DFT results

We ran r²SCAN+rVV10 on the (001) surface of KNa3Ga4Te8 (Cc) (remark: from the mean of two faces 0.4 eV apart) and found that its semilocal electron affinity is 3.81 eV and its semilocal ionisation energy is 5.19 eV.

We ran r²SCAN+rVV10 on the HfAg3F7 (010) surface (Cm) and found that its semilocal electron affinity is 4.82 eV and its semilocal ionisation energy is 6.71 eV.

We ran r²SCAN+rVV10 on the (31-1) surface of La2Ti3O9 (C2/m) (remark: from the mean of two faces 1.8 eV apart; a learned potential puts a cut that couldn't be used 0.09 J/m² lower; the crystal distorts in a learned potential) and found that its semilocal electron affinity is 3.25 eV and its semilocal ionisation energy is 5.74 eV.

We ran r²SCAN+rVV10 on the Sc3Li2RbO6 (20-1) surface (P2/m) (remark: a learned potential puts a cut that couldn't be used 0.32 J/m² lower) and found that its semilocal electron affinity is 0.78 eV and its semilocal ionisation energy is 4.78 eV.

When the VSbO5 (201) surface (P41212) is calculated with r²SCAN+rVV10, the semilocal electron affinity is 5.89 eV and the semilocal ionisation energy is 8.37 eV.

When the ditellurium pentoxide (001) surface (P21) is calculated with r²SCAN+rVV10, the semilocal electron affinity is 5.10 eV and the semilocal ionisation energy is 7.62 eV.

We ran r²SCAN+rVV10 on the InSeO5H (010) surface (P212121) and found that its semilocal electron affinity is 5.16 eV and its semilocal ionisation energy is 8.51 eV.

We ran r²SCAN+rVV10 on the bismuth tantalate (001) surface (P-1) (remark: about 0.5 eV more on a face of like energy) and found that its semilocal electron affinity is 3.00 eV and its semilocal ionisation energy is 6.29 eV.

We ran r²SCAN+rVV10 on the (100) surface of RuVO2F6 (C2) and found that its semilocal electron affinity is 7.79 eV and its semilocal ionisation energy is 8.60 eV.

When the ordered InSe0.5S0.5 (0001) surface (P3m1) is calculated with r²SCAN+rVV10 (remark: from the mean of two unlike faces), the semilocal electron affinity is 4.42 eV and the semilocal ionisation energy is 5.06 eV.

We ran r²SCAN+rVV10 on the SnZnLiSbO6 (11-20) surface (R3) (remark: a learned potential puts a cut that couldn't be used 0.16 J/m² lower) and found that its semilocal electron affinity is 5.62 eV and its semilocal ionisation energy is 8.01 eV.

When the ZnBeAsI (010) surface (Pna21) is calculated with r²SCAN+rVV10 (remark: about 0.3 eV less on a face of like energy; a learned potential puts a cut that couldn't be used 0.06 J/m² lower), the semilocal electron affinity is 3.22 eV and the semilocal ionisation energy is 5.80 eV.

When the (10-10) surface of NiNb3F18 (P321) is calculated with r²SCAN+rVV10, the semilocal electron affinity is 8.84 eV and the semilocal ionisation energy is 9.93 eV.

We ran r²SCAN+rVV10 on the (10-1) surface of BiMo2O7(O3) (P21/m) and found that its semilocal electron affinity is 5.53 eV and its semilocal ionisation energy is 7.16 eV.

We ran r²SCAN+rVV10 on the (100) surface of NaPrTe2 (Fd-3m) (remark: 4f levels left out) and found that its semilocal electron affinity is 3.72 eV and its semilocal ionisation energy is 5.00 eV.

When the YPr2Na3O6 (001) surface (C2/c) is calculated with r²SCAN+rVV10 (remark: 4f levels left out), the semilocal electron affinity is 0.13 eV and the semilocal ionisation energy is 4.58 eV.

We ran r²SCAN+rVV10 on the bismuthyl nitrate (001) surface (Ibca) and found that its semilocal electron affinity is 5.83 eV and its semilocal ionisation energy is 8.75 eV.

When the InO4N (100) surface (P21/c) is calculated with r²SCAN+rVV10, the semilocal electron affinity is 5.48 eV and the semilocal ionisation energy is 8.45 eV.

We ran r²SCAN+rVV10 on the (001) surface of ZnTcO3F3 (P21) (remark: about 0.9 eV more on a face of like energy) and found that its semilocal electron affinity is 6.18 eV and its semilocal ionisation energy is 8.85 eV.

When the Ba3PO2N2H (011) surface (Pnma) is calculated with r2SCAN meta-GGA, the semilocal electron affinity is -0.42 eV and the semilocal ionisation energy is 2.60 eV.

We ran r2SCAN meta-GGA on the SmPS4 (101) surface (I41/acd) (remark: 4f levels left out) and found that its semilocal electron affinity is 3.57 eV and its semilocal ionisation energy is 6.19 eV.

We ran r²SCAN+rVV10 on the IrSrF6 (11-26) surface (R-3) (remark: a learned potential puts a cut that couldn't be used 0.15 J/m² lower) and found that its semilocal electron affinity is 6.26 eV and its semilocal ionisation energy is 6.71 eV.

We ran r²SCAN+rVV10 on the epsilon-indium monoselenide (0001) surface (P-6m2) and found that its semilocal electron affinity is 4.85 eV and its semilocal ionisation energy is 5.50 eV. Experiment gives InSe (layered, R3m) an electron affinity of 4.45 eV (few layers).

When the ScMgCu2Sr2Ba2O5TeSeF (001) surface (P4/nmm) is calculated with r²SCAN+rVV10, the semilocal electron affinity is 0.27 eV and the semilocal ionisation energy is 1.91 eV.

We ran r²SCAN+rVV10 on the MgCsSiTe3 (001) surface (Pbcn) (remark: edges about 2.3 eV deeper on a face of like energy) and found that its semilocal electron affinity is 1.05 eV and its semilocal ionisation energy is 3.31 eV.

We ran r2SCAN meta-GGA on the ordered ZnSe0.75S0.25 (110) surface (P-43m) and found that its semilocal electron affinity is 4.10 eV and its semilocal ionisation energy is 6.04 eV.

We ran r²SCAN+rVV10 on the (010) surface of KNa2BiO4 (P2/c) and found that its semilocal electron affinity is 2.83 eV and its semilocal ionisation energy is 4.37 eV.

When the (110) surface of Na2AsSe2S (C2/m) is calculated with r²SCAN+rVV10 (remark: the crystal distorts in a learned potential), the semilocal electron affinity is 3.62 eV and the semilocal ionisation energy is 5.22 eV.

We ran r²SCAN+rVV10 on the AlLiRb2As2 (101) surface (Pmma) (remark: about 1.1 eV more on a face of like energy) and found that its semilocal electron affinity is 1.95 eV and its semilocal ionisation energy is 2.09 eV.

When the (31-2) surface of BaSr4O5 (C2/m) is calculated with r²SCAN+rVV10, the semilocal electron affinity is 0.54 eV and the semilocal ionisation energy is 3.88 eV.

We ran r²SCAN+rVV10 on the MgCs2GeTe2Se2 (001) surface (Cc) and found that its semilocal electron affinity is 3.07 eV and its semilocal ionisation energy is 4.63 eV.

We ran r²SCAN+rVV10 on the (10-10) surface of HgTe (P3221) and found that its semilocal electron affinity is 4.33 eV and its semilocal ionisation energy is 4.96 eV. Measurements on HgTe (F-43m) find an electron affinity of 5.5 eV and an ionisation energy of 5.5 eV (photoelectric threshold).